Calculated properties

Sr$_{2}$IrCuN$_{2}$ (space group #47) by r²SCAN -> volume per atom 18.0 Å³/atom
wurtzite BeTe (space group #186) by PET-OMat-S (machine-learned potential) (remark: without LO-TO splitting) -> maximum zone-center phonon frequency (no LO-TO splitting) 501 cm^-1; vs experimental value: BeTe (F-43m): highest zone-centre phonon = 461 cm⁻¹ (film, Raman scattering)